Q: What does MACE-MPA-0 (machine-learned potential) give for Sc2CdO4 in R3m?
A: The volume is 13.7 Å³/atom.

Task: estimate the PBEsol result for MoCu4 in I4/m.
Answer: volume 12.2 Å³/atom

Q: What does HSE06 give for Sc2ZnSiO6 in R3?
A: The volume is 10.9 Å³/atom.

Task: estimate the r2SCAN+SOC result for ordered PbS0.25Se0.5Te0.25 in R3m (under an applied pressure of 3 GPa).
Answer: volume 28.2 Å³/atom

Q: What does r2SCAN+rVV10 give for MgCu2HfTe4 in I-42m?
A: The volume is 29.4 Å³/atom.

Task: estimate the PET-OMat-S (machine-learned potential) result for Ge2SiC in P-4m2 (uniaxial strain ε = +0.75% along [110]).
Answer: volume 16.8 Å³/atom

Task: estimate the optB88-vdW result for RuPdGaAl in F-43m.
Answer: volume 14.1 Å³/atom

Task: estimate the HSE06 result for SrCdCu4O6 in Pmm2 (+3.6% biaxial strain in the (001) plane).
Answer: volume 13.1 Å³/atom

As measured, unstrained Cs2PuCl6 (P-3m1) has a volume of 32.26 Å³/atom (diffraction).
Q: What does PET-OMat-S (machine-learned potential) give for Cs2PuCl6 in P-3m1 ((11-20)-plane biaxial strain: +1.6%)?
A: The volume is 36.1 Å³/atom.

Task: estimate the r2SCAN+D3(BJ) result for Lu2PbI2 in R-3m ((0001)-plane biaxial strain: -2.25%).
Answer: volume 32.8 Å³/atom

Task: estimate the BEEF-vdW result for ordered Ga0.2Al0.8P in I-4 ((001)-plane biaxial strain: +0.8%).
Answer: volume 21.1 Å³/atom

Task: estimate the PET-OMAD-S (machine-learned potential) result for InGaN2 in R3m (+2% biaxial strain in the (0001) plane).
Answer: volume 13.8 Å³/atom